{"formula": "the gas-phase ion-pair formation e⁻ + SnO(OH) → SnO⁺ + OH⁻ + e⁻", "xc": "B2GP-PLYP-D3(BJ)//ωB97X-D3(BJ)", "remark": "not checked against measurements", "thermodynamic energy threshold E_thr at 0 K [eV]": 9.71}
{"formula": "gas-phase dissociative electron attachment e⁻ + SiEt(NMe2) → Si(NMe2) + C2H5⁻", "xc": "ωB97M-V//ωB97X-D3(BJ)", "remark": "not checked against measurements", "thermodynamic energy threshold E_thr at 0 K [eV]": 3.18}
{"formula": "unsupported 6-cation-layer Hf0.5Zr0.5O2 (100) slab cleaved from the antipolar Pbca phase", "case": "uncapped, strained -3% along both in-plane axes, Hf and Zr each occupying every other cation plane, face indexed on a 10.0 × 5.2 × 5.1 Å lattice", "xc": "one-shot HSE06 on r2SCAN+rVV10 orbitals and geometries", "remark": "not checked against measurements; it may have no barrier to the lower form; only metastable; the k-mesh can miss a band edge", "depth of the bulk conduction band minimum below the mean vacuum level of the two faces [eV]": 3.12}
{"formula": "gaseous CrOBr", "case": "name: bromooxochromium", "xc": "ωB97X-D3(BJ)", "Hirshfeld charge q(Cr) [e]": 0.62, "Hirshfeld charge q(O) [e]": -0.37, "Hirshfeld charge q(Br) [e]": -0.26, "Hirshfeld spin population on the Cr atom": 3.18, "Hirshfeld spin population on the O atom": -0.20, "Hirshfeld spin population on the Br atom": 0.02}
{"formula": "a free-standing (001) film of 6 cation layers cut from tetragonal (P42/nmc) HfO2", "case": "indexed on a 3.6 × 3.6 × 5.2 Å cell, with 2 HCl taken up on each face per 25 Å² cell", "xc": "LDA on r2SCAN+rVV10 geometries", "remark": "not checked against measurements", "γ_surf (mean of both faces, relative to the crystal and free HCl at 0 K) [J m⁻²]": -0.48, "ΔE vs. bulk m-phase (P21/c) and free HCl at 0 K [meV per cation]": -11.9, "E(parent bulk) − E(monoclinic P21/c bulk) [meV per cation]": 114.6, "integral adsorption energy per HCl, starting from the uncovered film (negative for exothermic uptake) [eV]": -1.766}
{"formula": "4H-SiC", "sg": "P63mc", "case": "interstitial O next to interstitial O, 4H polytype, charge -1, spin 1/2, about C1 symmetry", "xc": "r2SCAN on HSE06 geometries", "remark": "this charge is never the stable one", "total spin population on the C atoms [electrons]": 0.64, "total spin population on the O atoms [electrons]": 0.26, "total spin population on the Si atoms [electrons]": 0.10}
{"formula": "Mo(110) with an adatom", "case": "added Mo atom (originally bonded to 4 Mo) carrying 5 CO, 1.75 nm² surface cell", "xc": "r2SCAN+rVV10", "remark": "a ligand lies nearer to the terrace than to the adatom; a state may be metastable", "QTAIM charge of the Mo atom [e]": 1.38, "net Bader charge of all ligands [e]": -4.70, "Mo atom outward displacement [Å]": 0.27, "number of surface atoms still bonded to the Mo atom": 0.0}
{"formula": "gaseous PbI3⁺", "case": "singlet, rearranged, cation of: lead triiodide", "xc": "ωB97X-D3(BJ)", "mode 1 harmonic frequency (6 modes sorted low to high) [cm-1]": 41, "mode 2 harmonic frequency (6 modes sorted low to high) [cm-1]": 44, "mode 3 harmonic frequency (6 modes sorted low to high) [cm-1]": 78, "mode 4 harmonic frequency (6 modes sorted low to high) [cm-1]": 103, "mode 5 harmonic frequency (6 modes sorted low to high) [cm-1]": 208, "mode 6 harmonic frequency (6 modes sorted low to high) [cm-1]": 248}
{"formula": "clean Cu(111) surface", "case": "reaction Mo(cht)(CO)3 → Mo(cht)(CO)2* + CO* (Mo(cht)(CO)3 = tricarbonyl(cycloheptatriene)molybdenum), 0.88 nm² supercell", "xc": "r2SCAN+rVV10", "remark": "this method missed its lab check on barriers; a higher saddle may lie on the way; the adsorbed molecule has a nearly broken bond", "activation barrier relative to the adsorbed state [eV]": 0.30}
{"formula": "AlIr", "sg": "Pm-3m", "case": "self-supporting film (orientation (111), thickness 0.43 nm), 5-atomic-layer slab with two Al-terminated surfaces", "xc": "PBEsol + non-self-consistent spin-orbit coupling on rescaled r2SCAN geometries", "Fermi-level DOS per atom [states/(eV atom)]": 0.990}
{"formula": "amorphous Ga-Zn oxide (Ga:Zn = 1:5)", "case": "O atom (bonded to 2 Ga and 2 Zn; 3.12 Å from the defect) at an O vacancy (charge 0; the missing O was bonded to 4 Zn; nearest metals Zn at 1.6 Å, Zn at 1.7 Å, Zn at 1.7 Å, Zn at 1.9 Å and Zn at 3.7 Å)", "xc": "DFT (r2SCAN)", "remark": "such values missed their lab check; a learned potential made the glass", "¹⁷O quadrupole coupling constant (C_Q) [MHz]": 2.32, "electric field gradient asymmetry parameter": 0.62}
{"formula": "C2H6 on non-crystalline Si3N4 with surface densities of 4.3 NH2 and 4.3 NH per nm²", "case": "non-dissociative adsorption, θ = 0.86 nm⁻²", "xc": "rev-vdW-DF2//r2SCAN+rVV10", "remark": "not checked against measurements; one small patch, and a learned potential made the glass; the surface is metastable, as it has a lower form", "ΔE_ads (negative means binding) [eV]": -0.26}
{"formula": "[MoO2(C4H5O6)(OH)(H2O)](aq)", "case": "distorted octahedral, singlet, ligand bound by 1 alcohol OH and 1 carboxyl O, protonated at alcohol O, carboxyl O and coordinated alcohol O; ligand, in any protonation state: L-tartrate", "xc": "B3LYP-D4/C-PCM with no outer waters", "Mo–O(carboxyl) distance [Å]": 2.035, "bond length from Mo to the ligand's alcohol OH [Å]": 2.352, "molybdenum–oxo bond distance [Å]": 1.700, "d(Mo–OH) [Å]": 1.898, "Mo–OH₂ distance [Å]": 2.350}
{"formula": "amorphous multicomponent oxide with In, Ga and Zn cations in a mole ratio of 2:1:3", "case": "H atom (of a hydroxyl; nearest O at 1.059 and 1.34 Å; its O has Zn at 2.03 Å (which has 3 O), Zn at 2.08 Å (5 O), Zn at 2.09 Å (4 O), Zn at 2.20 Å (5 O)) at interstitial H (charge -1; as a hydroxyl; nearest metals Zn at 2.3 Å, Zn at 2.4 Å, Zn at 2.5 Å, In at 2.5 Å and Zn at 2.7 Å)", "xc": "LAK on r2SCAN geometries", "remark": "such values missed their lab check, which had only other elements; a learned potential made the glass; it may ionize in a larger cell; metals trap two of the electrons, and in HSE06 such forms are almost never as stable as charge +1; includes a lasting rearrangement of the glass", "C_Q (e²qQ/h) of ²H [MHz]": 0.082, "electric field gradient asymmetry parameter": 0.03}
{"formula": "GaNi2Ta", "sg": "Fm-3m", "xc": "DFT (r2SCAN)", "remark": "the lattice has imaginary phonons at 295 K in one or more functionals", "a [Å]": 5.923, "observed": "a = 5.933 Å (diffraction)"}
{"formula": "SiC (polytype 3C, space group F-43m, dopant Bi, Si-site dopant occupancy 3.12%, concentration 1.5×10²¹ cm⁻³)", "case": "periodic charge-neutral doping, pristine r2SCAN lattice constants, SOC not included", "xc": "HSE06 on r2SCAN geometries", "remark": "not checked against measurements", "ΔE_V on doping (host-core aligned) [eV]": -0.056, "VBM spectral weight [%]": 96, "bismuth character of the valence band edge [%]": 1.9, "E_C(doped) − E_C(undoped) with the host cores aligned [eV]": -0.079, "spectral weight retained by the conduction band edge [%]": 97, "Bi character of the CBM [%]": 5.2}
{"formula": "methylated a-SiO2 representing SiOCH, with surface densities of 2.8 nm⁻² for Si-CH3 and 1.4 nm⁻² for OH", "case": "bis(2,4-dimethylpentadienyl)ruthenium adsorbed, 1.45 nm² supercell", "xc": "transition-state theory on ωB97M-V//r2SCAN+rVV10", "remark": "not checked against measurements; one patch of a glass that a learned potential made; the slab may have a lower form", "k_B T² d ln k_des/dT for molecular desorption at 250 °C [eV]": 0.95, "base-10 logarithm of the rate constant for desorption of the intact molecule in s⁻¹ at 150 °C": 6.7, "base-10 logarithm of the rate constant for desorption of the intact molecule in s⁻¹ at 250 °C": 8.9, "base-10 logarithm of the rate constant for desorption of the intact molecule in s⁻¹ at 350 °C": 10.4, "base-10 logarithm of the rate constant for desorption of the intact molecule in s⁻¹ at 450 °C": 11.4}
{"formula": "dissociation of adsorbed SiBrCl into SiCl* and Br* on Si-terminated C54 TiSi2(111)", "xc": "harmonic transition-state theory on r2SCAN+rVV10//rev-vdW-DF2", "remark": "the same calculation in rev-vdW-DF2 missed its lab check on barriers; the saddle has no imaginary mode on a rigid slab; the saddle is mainly another motion than the bond's breaking", "200 °C forward rate constant, log10(k/s⁻¹)": 6.9, "300 °C forward rate constant, log10(k/s⁻¹)": 7.9, "400 °C forward rate constant, log10(k/s⁻¹)": 8.6, "log10 k_b (s⁻¹ per site, unit coverages) at 300 °C": 8.4}
{"formula": "RbTe6", "sg": "C2/c", "case": "r²SCAN geometry, b < a < c setting", "xc": "DFT (PBEsol)", "remark": "without dispersion, so weakly bound layers or chains may lie too far apart", "product of bulk resistivity and electron mean free path ρ_0λ (constant λ, conductivity averaged over directions) [×10⁻¹⁶ Ω m²]": 40.7}
{"formula": "amorphous multicomponent oxide with In, Ga and Zn cations in a mole ratio of 2:1:1", "case": "Zn atom (bonded to 4 O; 3.96 Å from the defect) at an O vacancy (charge +2; the missing O was bonded to 4 In; nearest metals In at 2.1 Å, In at 2.2 Å, In at 2.6 Å, In at 2.9 Å and In at 3.5 Å)", "xc": "HSE06 on r2SCAN geometries", "remark": "such values missed their lab check; a learned potential made the glass; the sign means little, as η is near 1", "C_Q(⁶⁷Zn) [MHz]": -16.6}
{"formula": "non-crystalline In-Zn oxide of metal composition In:Zn = 1:1", "case": "Zn atom (bonded to 4 O; 3.14 Å from the defect) at an O vacancy (charge +2; the missing O was bonded to 2 In and 2 Zn; nearest metals Zn at 2.1 Å, In at 2.3 Å, In at 2.5 Å, Zn at 3.0 Å and Zn at 3.1 Å)", "xc": "LAK on r2SCAN geometries", "remark": "such values missed their lab check; a learned potential made the glass", "C_Q(⁶⁷Zn) [MHz]": 31.2}
{"formula": "TiCl4 on Si0.5Ge0.5(100)-(2×1):H, one H on every dimer atom", "case": "non-dissociative adsorption, θ = 0.82 nm⁻²", "xc": "r2SCAN+rVV10", "remark": "one random arrangement of the alloy", "net charge of the adsorbed species by Bader partitioning [e]": -0.06, "ΔE_vac on adsorption [eV]": 0.11}
{"formula": "amorphous multicomponent oxide with In, Ga and Zn cations in a mole ratio of 5:1:3", "case": "Ga atom (neighbours O at 1.77, 1.86, 1.87 and 1.88 Å; nearest metal Zn at 3.03 Å), defect-free quenched configuration #2", "xc": "HSE06 ΔSCF on r2SCAN geometries", "remark": "not checked against measurements; a learned potential made the glass", "E_B(Ga 2p) − ⟨E_B(Ga 2p, defect-free film)⟩ [eV]": -0.01}
{"formula": "CH2CCCH2CHC adsorbed on the Ir(211) surface", "xc": "rev-vdW-DF2", "net charge of the adsorbed species by Bader analysis [e]": -0.59, "adsorption-induced work function shift Δφ for a surface area of 1.09 nm² per adsorbate [eV]": -0.75, "highest-frequency harmonic mode of the adsorbate [cm-1]": 3101}
{"formula": "C", "sg": "Fd-3m", "case": "Be on C's site, net spin 1 μB at charge -1 and 0 μB at charge -2", "xc": "DD-r2SCAN", "ΔQ (-1/-2) [amu^½ Å]": 0.46, "maximum atomic displacement between charge states -1 and -2 [Å]": 0.11}
{"formula": "perovskite SrZrO3", "case": "(001) film at +2% biaxial strain, space group Pnma, pseudocubic axes a ≤ b, single domain at 0 K and fixed strain", "xc": "r2SCAN+rVV10 with PBEsol's Born charges and ε∞", "remark": "not checked against measurements", "isotropic average of the static dielectric tensor": 43.5, "zero-frequency dielectric constant for E ⊥ film plane": 31.9, "static k-value in the a direction": 49.3, "static permittivity ε_b": 49.3, "static ε_r along c": 31.9}
{"formula": "x = 1.5 composition of a-SiOₓ modeled by Si44O66", "case": "reaction Si-Si + NH3 → Si-NH2 + H-Si of one molecule with one Si-Si bond, at one 2.36 Å bond picked for a low product, with the attacked Si bonded to 2 O and 2 Si, and the leaving Si to 2 O and 2 Si at angles of 97°, 115° and 117° to the bond, at the transition state", "xc": "r2SCAN+rVV10", "remark": "the glass is a bond-switching model; other bonds change too", "ν_imag (rest of the glass frozen) [cm-1]": 1418, "separation between the attacked Si and the departing Si [Å]": 2.56, "interatomic distance from the attacked Si center to the N of the reacting molecule [Å]": 1.78, "N(molecule)–H(transferred) distance [Å]": 1.48, "leaving Si–transferred H separation [Å]": 2.23}
{"formula": "Au", "sg": "Fm-3m", "case": "substitutional Li (Li_Au)", "xc": "DFT (r2SCAN)", "remark": "the same calculation in PBEsol missed its lab check", "principal value of the isotropic elastic dipole tensor, P (positive = expansive) [eV]": -3.7}
{"formula": "diffusion of the interstitial C along the Σ3 (111)[1-10] symmetric tilt grain boundary in CsCl-type RuAl", "xc": "DFT (r2SCAN)", "remark": "not checked against measurements", "migration barrier E_m, [1-10] direction [eV]": 1.00, "migration barrier E_m, [11-2] direction [eV]": 1.00, "lowest activation energy for migration along the boundary minus that in the bulk [eV]": -0.72, "migration barrier in the easiest direction minus the bulk's, plus the segregation energy [eV]": -0.34}
{"formula": "reaction SiHCH3* → CH3* + SiH* on Ni-terminated δ-Ni2Si(100) (axes b < a < c)", "xc": "rev-vdW-DF2", "remark": "this method missed its lab check", "intrinsic activation energy of the surface step, from the adsorbed reactant [eV]": 0.96}
{"formula": "Zn/Ti co-substituted wurtzite GaN with cation-site fractions of 12.5% Zn and 12.5% Ti", "case": "stress-free, single Ga36Zn6Ti6N48 special quasirandom structure, collective polarization reversal through the hexagonal-BN-like intermediate", "xc": "r2SCAN+rVV10", "remark": "this method missed its lab check; real films switch at far lower fields", "intrinsic coercive field from the maximum slope of the switching path, forward [MV/cm]": 28.8, "E_c,int from the path's maximum slope, backward direction [MV/cm]": 29.5}
{"formula": "antipolar orthorhombic Pbca ZrO2 with a silicon cation fraction of 6.25%", "case": "zero external stress, random alloy modelled by one Zr30Si2O64 SQS", "xc": "r2SCAN+rVV10", "remark": "not checked against measurements", "energy above the polar orthorhombic phase (Pca2_1) [meV per formula unit]": 22.6}